Calculated properties

When α-germanium(II) telluride (at 3 GPa) is calculated with AM05, the volume per atom is 24.8 Å^3/atom. Measurements on GeTe (Fm-3m) at ambient pressure find a volume of 27.27 Å³/atom (diffraction).
We ran SevenNet-l3i5 (machine-learned potential) on cubic NiMo [Pm-3m, #221] and found that its volume per atom is 13.5 Å^3/atom.
We ran PET-OMAD-S+D3(BJ) (machine-learned potential) on tetragonal Mg3ZnO4 [I4/mmm, #139] (+2.4% biaxial strain in the (001) plane) and found that its volume per atom is 9.5 Å^3/atom.
When TaWTi2 [Fm-3m] is calculated with GGA-PBEsol, the volume per atom is 16.1 Å^3/atom.
We ran GGA-PBEsol on tetragonal GeSiO4 [I-4, #82] and found that its volume per atom is 15.5 Å^3/atom.
When BN [F-43m] (at 4 GPa) is calculated with PBE+D3, the volume per atom is 5.8 Å^3/atom. As measured, BN (F-43m) at ambient pressure has a volume of 5.91 Å³/atom (diffraction).
We ran GGA-PBEsol on AgAl5 [P2/m] and found that its volume per atom is 16.3 Å^3/atom.
When hexagonal NbP (niobium monophosphide) [P-6m2, #187] is calculated with optB88-vdW, the volume per atom is 16.4 Å^3/atom.
When cubic Ru3Pd [Pm-3m, #221] is calculated with GGA-PBE, the volume per atom is 14.1 Å^3/atom.
When orthorhombic Rh2CuAl [Pmm2, #25] is calculated with GGA-PBEsol, the volume per atom is 13.1 Å^3/atom.
We ran RPBE on B4 zinc monoxide and found that its volume per atom is 12.8 Å^3/atom. Experimentally, it has a volume of 11.90 Å³/atom (298 K, diffraction).
We ran GGA-PBEsol on otavite (CdCO3) [R-3c] and found that its volume per atom is 11.5 Å^3/atom. Experiment gives it a volume of 11.39 Å³/atom (diffraction).